Calculated properties

PBEsol gives trigonal AgSbOTe (P3m1, no. 156) a cell volume per atom of 21 A^3/atom. MACE-MPA-0 (machine-learned potential) predicts that Ti3Co2Ni2Si5 (Pmm2) (+1% biaxial strain in the (001) plane) has a strain-induced change in total energy of 1.549 meV per atom and a direction-averaged in-plane stress σ<sub>ip</sub> (positive for tension) of 1.786 GPa. PBEsol gives orthorhombic InGaPBi (Pmm2, no. 25) a wavenumber of the lowest-lying optical phonon at the Brillouin zone centre (negative if imaginary) of 24.68 cm-1. PBE gives an ultrathin sheet of CoBr<sub>2</sub> (cobalt(II) bromide) (remark: not the ground state) a D(E) averaged from about 0.2 eV below to about 0.2 eV above E<sub>F</sub> of 1.181 states/eV per atom and a spin polarization near the Fermi level of 66.61 %. PET-OMAD-S (machine-learned potential) gives monoclinic InGa<sub>3</sub>Al<sub>2</sub>P<sub>6</sub> (Cm, no. 8) ((100) plane strained biaxially by +1.6%) a cell volume per atom of 22 A^3/atom. PET-OMat-S (machine-learned potential) gives tetragonal SnSi<sub>2</sub> (I4/mmm, no. 139) a cell volume per atom of 20 A^3/atom. PBE predicts that cubic perovskite lanthanum aluminate (applied [001]–[110] shear of +2.25%) has a strain-induced change in total energy of 2.611 meV per atom and a shearing stress of 3.394 GPa. PBEsol predicts that MoCoSi (F-43m) (-1% biaxial strain in the (001) plane) has a cell volume per atom of 14 A^3/atom. PBEsol predicts that tetragonal InBi (indium bismuthide) (P4/nmm, no. 129) (under uniaxial strain of -1.2% in the [001] direction) has a cell volume per atom of 29 A^3/atom. In the lab, unstrained InBi (P4/nmm) shows a volume of 29.88 Å³/atom (diffraction). SevenNet-l3i5 (machine-learned potential) gives Hf2Zr2TiN5 (R-3m) (-1% biaxial strain in the (0001) plane) a strain-induced change in total energy of 3.019 meV per atom and a direction-averaged in-plane stress σ<sub>ip</sub> (positive for tension) of -4.217 GPa. r2SCAN+rVV10 predicts that PbHfCSn (R3m) has a theoretical density of 9.276 g/cc, a mean nearest-neighbour distance of 2.343 Å, an a-axis lattice constant of 3.472 Å, a unit cell dimension c of 53.15 Å and a mean first-shell distance at the Hf site of 2.088 Å. LDA gives hexagonal AlBNP (P-6m2, no. 187) (applied [1-100]–[11-20] shear of +4.5%) a computed band-gap energy of 0.5 eV. HSE06@PBE gives CdBi4Te7 (P-3m1) a computed band-gap energy of 0.6 eV. PBEsol predicts that orthorhombic CdGa<sub>2</sub>As<sub>2</sub> (Cmmm, no. 65) (remark: doubtful: it includes the strain energy of another functional's geometry) has a heat of formation of 0.1 eV/atom. LAK gives hexagonal TaNb<sub>2</sub>N<sub>3</sub> (P-6m2, no. 187) ((0001) plane strained biaxially by +0.75%) a D(E) averaged from about 0.2 eV below to about 0.2 eV above E<sub>F</sub> of 0.044 states/eV per atom. HSE06 predicts that HfSnO4 (P-4m2) has a computed minimum direct band gap of 3.394 eV.